Simulation summary

With PBEsol, we obtain for ZrO2 [Pca21] a longest O bond length in the first coordination shell of 2.249 Å. Calculations on rock-salt ScN [Fm-3m] with PBE yield a longitudinal wave velocity of the polycrystalline aggregate of 9.824 km/s, a polycrystalline shear wave velocity of 6.088 km/s and a θ_D from elastic constants of 887.0 K. Experiment gives it a Debye temperature of 721 K. Calculations on Li2InGa2As [P3m1] with PBE yield an average DOS within approximately ±0.2 eV of the Fermi level of 0.260 states/eV per atom. Calculations on CuAu-ordered AlGaAs2 (+1% uniaxial strain along [100]) with LDA yield an energy difference ΔE with respect to the unstrained lattice of 0.765 meV per atom and an applied uniaxial stress (σ > 0 for tension) of 1.122 GPa. With PBE, we obtain for Mn6RuPtN2 [P4/mmm] (+2% biaxial strain in the (110) plane) (remark: doubtful) a lattice parameter a of 3.889 Å, a unit-cell parameter c of 7.909 Å, a ρ of 9.081 g/cm^3, an average nearest-neighbor distance of 2.102 Å, a shortest N–neighbor distance in the first coordination shell of 1.950 Å and a longest N bond length in the first coordination shell of 1.989 Å. Calculations on Mg3CdZn4O8 [Pm] with r²SCAN yield a calculated E_g of 1.86 eV. With PET-OMat-S (machine-learned potential), we obtain for Na3YCl6 [Fm-3m] an atomic volume of 29.9 Å^3/atom. In the lab, Na3YCl6 (P21/c) shows a volume of 25.23 Å³/atom (293 K, diffraction). Calculations on zinc-blende SnC [F-43m] (-0.8% uniaxial strain along [110]) with HSE06@PBE yield a calculated E_g (direct) of 1.522 eV. Calculations on WMoIr3Al7 [P312] with MACE-MPA-0 (machine-learned potential) yield a lowest zone-center optical phonon frequency (negative if imaginary) of 44.82 cm⁻¹. Calculations on Ba2TiNbO6 [P4/mmm] (on the lattice of Sr2TiNbO6) with PBEsol yield an average DOS within approximately ±0.2 eV of the Fermi level of 0.186 states/eV per atom. With PBE+D3(BJ), we obtain for InGa3Se3S [P3m1] (-2.4% biaxial strain in the (0001) plane) a lattice strain perpendicular to the (0001) planes of 1.239 %. Calculations on LaBi2O4Cl [P4/mmm] with PBEsol yield an atomic volume of 17.4 Å^3/atom. Calculations on Ta [Fm-3m] with PET-OMat-S (machine-learned potential) yield an atomic volume of 18.9 Å^3/atom. Measurements on Ta (P-421m) find a volume of 18.41 Å³/atom (diffraction). With PBEsol, we obtain for HgMg4S5 [R3m] a hole effective mass (harmonic mean over directions) of 0.448 m₀, a Hill-averaged shear modulus G_H of 17.34 GPa, an aggregate Young's modulus Y (VRH) of 47.34 GPa, a C11 of 84.27 GPa and a C12 of 51.30 GPa. Calculations on RuRhNi [P3m1] (on the lattice of RuCoNi) with PBE yield an average nearest-neighbor distance of 2.518 Å and a mean Rh-site bond distance (CN = 12) of 2.588 Å. Calculations on a two-dimensional crystal of W2MoS6 (+1.2% uniaxial strain along a shortest lattice vector) with PBEsol yield an energy difference ΔE with respect to the unstrained lattice of 1.635 meV per atom and a 2D uniaxial stress σ (positive in tension) of 1.632 N/m.